First-principles data

crystal & symmetry & system & theory & remark & result & experiment \\
\hline
FeCo$_{3}$ & P4/mmm & - & DFT-r2SCAN & - & volume per atom 11.2 Å3/atom & - \\
Pt$_{2}$Ag & I4/mmm & - & DFT-PBEsol & - & density 17.83 g/cm³; nearest-neighbor distance averaged over all atoms 2.745 Å; a-axis length 2.745 Å; unit-cell parameter c 12.31 Å; Pt-site bond length averaged over the 12 nearest neighbours 2.788 Å & - \\
Ga$_{3}$Al$_{2}$P$_{4}$Sb & Imm2 & (001) biaxial strain, ε = +4.5% & PET-OMAD-S (machine-learned potential) & - & energy difference ΔE with respect to the unstrained lattice 26.05 meV per atom; average in-plane stress (tensile positive) 4.038 GPa & - \\
SnSbSe$_{2}$ & P2$_{1}$/m & (001) biaxial strain, ε = -1.5% & DFT-r2SCAN & - & mean density of states in a window of roughly ±0.2 eV centred on E$_{F}$ 0.180 states/eV per atom; energy difference ΔE with respect to the unstrained lattice 2.489 meV per atom; average in-plane stress (tensile positive) -0.933 GPa & - \\
Zr$_{2}$MoSn$_{2}$Se$_{10}$ & P3m1 & - & DFT-HSE06 & - & calculated E$_{g}$ 0.00 eV & - \\
C4H12AuN2O6 & C2/c, no. 15 & - & rVV10 & - & mean density of states in a window of roughly ±0.4 eV centred on E$_{F}$ 0.111 states/eV per atom & - \\
MnFe$_{2}$PdPt$_{2}$ & P4mm & - & r²SCAN-L & not the ground state; doubtful: it includes the strain energy of another functional's geometry & E$_{f}$ -0.22 eV per atom & - \\
SnH2F2 & C2/c & at 2 GPa & HSE06+D3 & doubtful: it relaxed to a cell whose proportions differ from the given one's by over 8% & calculated E$_{g}$ 6.34 eV & - \\
Fe2Pt5Zn & I4/mmm & spins alternating (001) planes & DFT-PBEsol & - & magnetic moment per atom 0.00 μB per atom & - \\
Cd$_{6}$ZnS$_{2}$Se$_{5}$ & R3m & - & PET-OMat-S (machine-learned potential) & without LO-TO splitting & highest-frequency Γ mode without LO–TO splitting 268 1/cm & - \\
SrLaAgS$_{2}$Se & Cmcm & - & OFR2 & - & directionally averaged hole effective mass (harmonic mean) 0.762 m₀ & - \\
Sc3AsOS2 & C2/m & - & DFT-r2SCAN & - & d$_{avg}$ (Sc site to first-shell neighbours) 2.536 Å & - \\
Ga$_{7}$AlTe$_{3}$Se$_{5}$ & P3m1 & at a pressure of 4 GPa & rev-vdW-DF2 & - & calculated E$_{g}$ 0.29 eV & - \\
IrPt2PdSi4 & Pm & -2.4% uniaxial strain along [001], other dimensions held & DFT-PBEsol & - & mean density of states in a window of roughly ±0.2 eV centred on E$_{F}$ 0.226 states/eV per atom; energy difference ΔE with respect to the unstrained lattice 8.937 meV per atom; axial stress under uniaxial loading (tensile positive) -8.316 GPa & - \\
InGa$_{2}$Sb$_{3}$N$_{6}$ & Amm2 & - & DFT-r2SCAN & - & density 6.317 g/cm³; nearest-neighbor distance averaged over all atoms 2.065 Å; a-axis length 4.399 Å; unit-cell edge length b 3.318 Å; unit-cell parameter c 25.34 Å; d$_{avg}$ (Sb site to first-shell neighbours) 2.269 Å & - \\
CuInSi$_{2}$O$_{6}$ & R3 & (0001) biaxial strain, ε = -0.5% & DFT-PBEsol & doubtful & directionally averaged hole effective mass (harmonic mean) 4.101 m₀ & - \\
NbCr$_{3}$C$_{4}$ & Fmm2 & - & PBEsol+DMFT & - & largest paramagnetic-state d-shell local moment at long times 0.156 μB; max. d-shell μ$_{inst}$ 1.846 μB; quasiparticle mass renormalisation 1.161 & - \\
PtRhNiAl$_{3}$ & P4mm & - & SevenNet-l3i5 (machine-learned potential) & - & isotropic shear modulus μ (Hill approximation) 29.65 GPa; Young's modulus E in the Hill approximation 84.41 GPa; elastic modulus C$_{11}$ 196.3 GPa; elastic modulus C$_{12}$ 182.2 GPa; elastic modulus C$_{13}$ 176.2 GPa; elastic modulus C$_{33}$ 190.4 GPa & - \\
orthorhombic NaBF$_{4}$ & - & - & DFT-PBEsol & - & volume per atom 12.0 Å3/atom & volume = 12.11 Å³/atom (diffraction) \\
BeCu$_{2}$SiS$_{4}$ & Ama2 & - & DFT-HSE06 & - & E$_{f}$ -0.72 eV per atom & - \\
Zn$_{3}$Ge & Immm & - & DFT-PBEsol & - & volume per atom 15.9 Å3/atom & - \\
Ti$_{2}$CdI$_{4}$ & C2/m & - & DFT-PBEsol & - & isotropic shear modulus μ (Hill approximation) 9.35 GPa; Young's modulus E in the Hill approximation 23.08 GPa; Poisson's ratio (Voigt–Reuss–Hill average) 0.234; polycrystalline longitudinal elastic wave velocity v$_{l}$ 2.263 km s⁻¹; transverse elastic wave velocity in the polycrystal 1.333 km s⁻¹; Debye temperature from elastic wave velocities 138.1 K & - \\
C$_{8}$H$_{26}$Al$_{2}$N$_{4}$ & P-1 & - & HSE06+D3 & - & density 1.165 g/cm³; nearest-neighbor distance averaged over all atoms 1.180 Å; a-axis length 6.070 Å; unit-cell edge length b 6.835 Å; unit-cell parameter c 8.552 Å; d$_{avg}$ (Al site to first-shell neighbours) 1.589 Å & - \\
SrIrCo & Imma & - & DFT (LDA) & - & magnetic moment per atom 0.51 μB per atom & - \\